DFT results

- cubic Cs$_3$AlF$_6$, +1% uniaxial strain along [110], other dimensions held: r2SCAN lowest optical phonon at the zone centre (negative if imaginary) -36.82 cm⁻¹, mean electronic relative permittivity 2.197, long-wavelength refractive index (mean over directions) 1.482
- Ti$_3$SiO$_8$ [C2/m], on the lattice of Sn3SiO8: mBJ (remark: doubtful) mean electron mass 1.30 m_e
- C15 LuNi$_2$: PBE volume 14.8 Å³/atom; vs experiment: volume = 14.81 Å³/atom (diffraction)
- Ti$_3$MoSi$_3$Ge [Pmm2], +1.6% biaxial strain in the (100) plane: WC density of states within about 0.2 eV of the Fermi level 0.615 states/eV per atom
- Ga$_3$Al$_2$Sb$_5$ [R3m], at 3 GPa: PBE lattice constant a 4.319 Å, lattice constant c 52.84 Å, density 5.088 g/cm³, mean distance to the nearest neighbour 2.642 Å, shortest distance from Ga to its first shell of neighbours 2.637 Å, longest distance from Ga to its first shell of neighbours 2.644 Å
- Li$_2$ZnTiH$_8$ [P$\bar{1}$], at 5 GPa: AM05 calculated smallest direct gap 1.166 eV
- Hf2VCN2 [I4mm]: LDA (remark: not the ground state) net moment 0.00 μB/atom
- Lu$_4$PdGe$_8$ [Pmm2], at 5 GPa: SevenNet-l3i5 (machine-learned potential) volume 18.9 Å³/atom
- CrFeCoCu [F$\bar{4}$3m]: PET-OMat-S (machine-learned potential) energy of formation 0.28 eV/atom
- Ti$_2$ZrSnO$_8$ [I$\bar{4}$], +1.2% uniaxial strain along [001]: PET-OMAD-S+D3(BJ) (machine-learned potential) volume 10.5 Å³/atom
- YScAuGa [P$\bar{4}$3m], at 3 GPa: vdW-DF-C09 calculated band gap 0.00 eV
- HgZn$_4$S$_5$ [I$\bar{4}$m2]: LDA elastic Debye temperature 302.4 K
- KLaTi$_2$O$_6$ [Pmm2]: r2SCAN (remark: doubtful) hole mass (harmonic mean over directions) 1.387 m_e
- ZrMoN2 [R-3m]: PBEsol density 8.292 g/cm³, mean distance to the nearest neighbour 2.203 Å, lattice constant a 3.164 Å, lattice constant c 14.91 Å, mean distance from the Zr site to its 6 nearest neighbours 2.222 Å
- L12 SnNi$_3$: PBE density 9.397 g/cm³, mean distance to the nearest neighbour 2.641 Å, lattice constant a 3.735 Å, mean distance from the Sn site to its 12 nearest neighbours 2.641 Å; vs experiment: a = 3.734 Å (single crystal, single-crystal X-ray diffraction)
- LaCrAsS [P4/nmm]: PBE (remark: doubtful: it includes the strain energy of another functional's geometry) energy of formation -1.03 eV/atom